Compound  Symmetry  expt.  Theory  Remark  Heat of formation [eV atom⁻¹]
Hf1 N1 V2  Cmmm  -  DFT-PBEsol  -  -0.9
In5Br4I  C2/m  -  DFT (LDA)  doubtful: it includes the strain energy of another functional's geometry  -0.7
Co2 Pt3  Cmmm  -  PET-OMat-S (machine-learned potential)  -  -0.1
PbHgSSe  P3m1  -  DFT-PBEsol  -  -0.2
LaPd4Zn  Cmmm  -  DFT-PBEsol  -  -0.7
Ge1 Si1 V2 Zr2  I4mm  -  SCAN  doubtful: it includes the strain energy of another functional's geometry  -0.8
Cd1 Mg1 S1 Se1  R3m  -  hybrid DFT (HSE06)  doubtful: it includes the strain energy of another functional's geometry  -1.1
Pb6SnO8  Fm-3m  -  DFT (r2SCAN)  -  -1.2
Ag2 In3 Y2  C2/m  -  DFT (LDA)  doubtful: it includes the strain energy of another functional's geometry  -0.4
Bi1 Lu2 O2  I4/mmm  -  SevenNet-0 (machine-learned potential)  -  -2.7
Al4 W1  I4/m  -  hybrid DFT (HSE06)  -  -0.1
ordered Mg0.125Zn0.875O  Cm  -  DFT (r2SCAN)  -  -1.8
Fe8 Mn1 Pd1 Pt2  Amm2  -  hybrid DFT (HSE06)  not the ground state; doubtful: it includes the strain energy of another functional's geometry  -0.3
LaZnPO  R-3m  -  WC  doubtful: it includes the strain energy of another functional's geometry  -2.0
AgNa2VSe4  I-42m  -  hybrid DFT (HSE06)  -  -0.7
O1 Se2 Si1 Sr1  P212121  -  r2SCAN+rVV10  -  -2.1
WMo4C3  I4/mcm  -  DFT-PBEsol  -  0.3
Cs2SnBr4I2  I4/mmm  -  WC  doubtful: it includes the strain energy of another functional's geometry  -1.3
Ca1 F4 In2  I4/mmm  -  rev-vdW-DF2  -  -2.8
C16H4F6N2S2  P-1  -  DFT (LDA)  doubtful: it includes the strain energy of another functional's geometry  -0.4
Ge2 O4 Sn1  Pmc21  -  DFT-PBEsol  -  -1.5
Ag2 Al1 Ba1 Te4  I-42m  -  rMS-RPBEl  doubtful: it includes the strain energy of another functional's geometry  -0.6
Ge1 La2 Pd4 Sb3  P-4m2  -  mBEEF  -  -1.1
9R-barium germanate  R-3m  -  BLYP  -  -2.3
wurtzite-stannite Cu2HgGeS4  Pmn21  -  DFT (r2SCAN)  -  -0.4
TiAg  Pm-3m  TiAg (P4/nmm): formation enthalpy -3.199 kJ/mol (powder, direct synthesis calorimetry)  r2SCAN-L  -  0.1
K2TiBr6 (potassium hexabromotitanate)  I4/m  K2TiBr6 (phase not stated): formation enthalpy -1493 kJ/mol  DFT (LDA)  -  -1.8
Nb5Te2  I4/mmm  -  r2SCAN+D3(BJ)  -  -0.3
NiAs-type IrSn  -  -  MS-B86bl  doubtful: it includes the strain energy of another functional's geometry  -0.2
Br6 Ca1 K1 Na1 Sr1  R3  -  AM05  doubtful: it includes the strain energy of another functional's geometry  -1.9
Al2 Cu2 Se3 Te1  Pm  -  HSE06+D3(BJ)  doubtful: it includes the strain energy of another functional's geometry  -0.5
Nb1 Pt6 W1  P4/mmm  -  DFT (r2SCAN)  -  -0.3